Q: What does PET-MAD-S 1.6 (machine-learned potential) give for diamond (C) (8 GPa)?
A: The bulk elastic modulus is 439 GPa.
Experimentally, C (diamond, Fd-3m) at ambient pressure has a bulk modulus of 460 GPa.

Q: What does WC give for MnS (Cmc2₁)?
A: The V/N is 19 A^3/atom.
In experiments on MnS (F-43m), the volume is 21.95 Å³/atom (diffraction).

Task: estimate the PBEsol result for pyrite-type SiAs₂ (Pa-3).
Answer: mass density 5.388 g cm⁻³, mean NN distance 2.456 angstrom, lattice parameter a 6.031 angstrom and average of the 4 shortest interatomic distances from the As site 2.495 angstrom
In experiments on SiAs2 (Pa-3), a = 6.023 Å (diffraction). In experiments on SiAs2 (Pbam), the density is 4.3 g/cm³.

Q: What does PBE+SOC give for CoNiGeSi (Pmm2) ([001] axis strained by +2.4%, remaining dimensions unchanged)?
A: The electronic DOS in a window of about ±0.2 eV centered on the Fermi energy is 0.532 states/eV per atom and the mean Fermi velocity ⟨vF⟩ is 3.055 10⁵ m/s.

Q: What does LDA give for GeSi₅C₂ (Pmm2)?
A: The electronic DOS in a window of about ±0.2 eV centered on the Fermi energy is 0.086 states/eV per atom.

Task: estimate the PBEsol result for In₂AsSb (P3m1) (remark: without LO-TO splitting).
Answer: highest phonon wavenumber at q = 0 (without LO–TO splitting) 203 1/cm

Q: What does PET-OMat-S (machine-learned potential) give for TaSi₅C₅Sn (P3) ([11-20] axis strained uniaxially by -3%)?
A: The V/N is 12 A^3/atom.

Task: estimate the r2SCAN+D3(BJ)-ATM+SOC result for cubic ZnS.
Answer: V/N 19 A^3/atom
Measurements on it find a volume of 20.51 Å³/atom (diffraction).